{"formula": "zirconium titanium nitride (ZrTiN2)", "sg": "P4/mmm, tetragonal", "case": "point defect O(N) (next to 4 Ti and 2 Zr), 25% O", "xc": "DFT (PBE)", "lattice constant a [Å]": 3.163, "lattice constant c [Å]": 4.431, "mean distance from the doped site to its 6 nearest neighbours [Å]": 2.251, "change in volume per atom [%]": 0.535}
{"formula": "6H-SiC", "sg": "P63mc", "xc": "r2SCAN meta-GGA", "lattice constant a [Å]": 3.079, "lattice constant c [Å]": 15.11, "lab value": "a = 3.082, c = 15.118 Å (6H, 298 K)"}
{"formula": "orthorhombic LaGaO3", "sg": "Pnma", "xc": "DFT (PBEsol)", "lattice constant a [Å]": 5.501, "lattice constant b [Å]": 7.771, "lattice constant c [Å]": 5.502, "density [g/cm³]": 7.248, "mean distance to the nearest neighbour [Å]": 2.064, "shortest distance between two atoms [Å]": 1.981, "lab value": "a = 5.486, b = 7.764, c = 5.514 Å (diffraction, on the paper's own axes), density 7.208 g/cm³ (perovskite, from unit-cell volume)"}
{"formula": "GaAlNAs", "sg": "P2221", "xc": "DFT (PBE)", "lattice constant a [Å]": 5.063, "lattice constant b [Å]": 5.127, "lattice constant c [Å]": 5.101, "density [g/cm³]": 4.656, "mean distance to the nearest neighbour [Å]": 2.116, "mean distance from As to its 4 nearest neighbours [Å]": 2.395}
{"formula": "TiSnSe4", "sg": "P-3m1", "case": "In substituting for Ti, 1 in 4", "xc": "PBE+D3(BJ)", "lattice constant a [Å]": 3.752, "lattice constant c [Å]": 11.62, "mean distance from the doped site to its 6 nearest neighbours [Å]": 2.741, "change in volume per atom [%]": 1.840}
{"formula": "aluminum arsenide (AlAs)", "xc": "DFT (PBEsol)", "lattice constant a [Å]": 5.681, "density [g/cm³]": 3.691, "mean distance to the nearest neighbour [Å]": 2.460, "shortest distance between two atoms [Å]": 2.460, "lab value": "a = 5.62 Å (zincblende, 298 K), density 3.76 g/cm³ (zincblende, calculated from lattice parameter)"}
{"formula": "MgZnSSe", "sg": "P3m1", "case": "Cl substituting for Se, 1 in 9", "xc": "DFT (PBEsol)", "lattice constant a [Å]": 4.030, "lattice constant c [Å]": 6.489, "mean distance from the doped site to its 4 nearest neighbours [Å]": 2.597, "change in volume per atom [%]": 1.214}
{"formula": "ThOS", "sg": "P4/nmm, tetragonal", "xc": "r2SCAN meta-GGA", "lattice constant a [Å]": 3.977, "lattice constant c [Å]": 6.772, "lab value": "a = 3.963, c = 6.747 Å (tetragonal)"}
{"formula": "rock salt LaAs", "xc": "DFT (PBE)", "lattice constant a [Å]": 6.193, "density [g/cm³]": 5.979, "mean distance to the nearest neighbour [Å]": 3.097, "mean distance from As to its 6 nearest neighbours [Å]": 3.097, "lab value": "a = 6.13 Å (NaCl type (B1))"}
{"formula": "hafnium nitride (HfN)", "sg": "P63/mmc, hexagonal", "xc": "DFT (PBEsol)", "lattice constant a [Å]": 3.120, "lattice constant c [Å]": 5.379, "density [g/cm³]": 14.10, "mean distance to the nearest neighbour [Å]": 2.248, "shortest distance between two atoms [Å]": 2.248, "lab value": "HfN (Fm-3m): density 14 g/cm³"}
{"formula": "Ge2BiGaTe5", "sg": "P3m1, trigonal", "case": "point defect Br(Te) (site 4 of 5), 5% Br", "xc": "r²SCAN+rVV10", "lattice constant a [Å]": 4.139, "lattice constant c [Å]": 17.73, "mean distance from the doped site to its 6 nearest neighbours [Å]": 3.199, "change in volume per atom [%]": 0.531}
{"formula": "scandium indium oxide (ScInO3)", "sg": "R3c, rhombohedral", "xc": "DFT-LDA", "lattice constant a [Å]": 5.363, "lattice constant c [Å]": 14.30, "density [g/cm³]": 5.813, "mean distance to the nearest neighbour [Å]": 2.057, "mean distance from In to its 6 nearest neighbours [Å]": 2.180}
{"formula": "Ga4TeSe2S", "sg": "P3m1", "case": "P substituting for S, 1 in 4", "xc": "PBE+D3(BJ)", "lattice constant a [Å]": 3.803, "lattice constant c [Å]": 15.88, "mean distance from the doped site to its 3 nearest neighbours [Å]": 2.357, "change in volume per atom [%]": -1.200}
{"formula": "Cu2H2OS", "sg": "Pm, monoclinic", "case": "under +0.8% of biaxial strain in the (001) plane (on the ordered crystal's own axes)", "xc": "DFT (PBE)", "lattice constant a [Å]": 4.328, "lattice constant b [Å]": 3.790, "lattice constant c [Å]": 4.354}
{"formula": "PbZnTe2", "sg": "P63mc", "xc": "PBE+D3(BJ)", "lattice constant a [Å]": 4.332, "lattice constant c [Å]": 16.72, "density [g/cm³]": 6.449, "mean distance to the nearest neighbour [Å]": 2.761, "mean spacing of the layers [Å]": 8.362}
{"formula": "monoclinic HfO2", "xc": "DFT-LDA", "lattice constant a [Å]": 5.052, "lattice constant b [Å]": 5.141, "lattice constant c [Å]": 5.209, "density [g/cm³]": 10.48, "mean distance to the nearest neighbour [Å]": 2.059, "β of the conventional cell [°]": 99.53, "lab value": "a = 5.117, b = 5.175, c = 5.291 Å (on the paper's own axes), density 10.108 g/cm³ (monoclinic, baddeleyite type, 298 K, X-ray density)"}